Calculated properties

At the PBEsol level, beta-silicon nitride in No. 176 (at 6 GPa) shows a volume per atom of 10.2 Å³ per atom. Experimentally, Si3N4 (P63/m) at ambient pressure has a volume of 10.39 Å³/atom (200 K, diffraction).
At the PBE level, spinel cadmium gallate (+2% uniaxial strain along [110]) shows a volume per atom of 12.0 Å³ per atom.
At the MACE-MPA-0 (machine-learned potential) level, monoclinic Sc$_3$NiSi$_3$ in No. 12 (-4.5% biaxial strain in the (001) plane) shows a volume per atom of 15.8 Å³ per atom.
At the SevenNet-0 (machine-learned potential) level, Nb4C3Si in P63/mmc (-3% uniaxial strain along [0001]) shows a volume per atom of 12.7 Å³ per atom.
At the WC level, Ba2BiTaO6 in C2/m (-0.5% biaxial strain in the (100) plane) shows a volume per atom of 15.6 Å³ per atom.
At the SevenNet-l3i5 (machine-learned potential) level, In2GaAlO6 in P-6m2 (at 6 GPa) shows a volume per atom of 11.3 Å³ per atom.
According to PBEsol, cubic Li$_2$AuSn in No. 216 (+1.2% biaxial strain in the (111) plane) has a volume per atom of 17.0 Å³ per atom. When unstrained Li2AuSn (F-43m) is measured, the volume is 16.68 Å³/atom (diffraction).
According to LDA, stannite CuZn$_2$InSe$_4$ has a volume per atom of 22.7 Å³ per atom.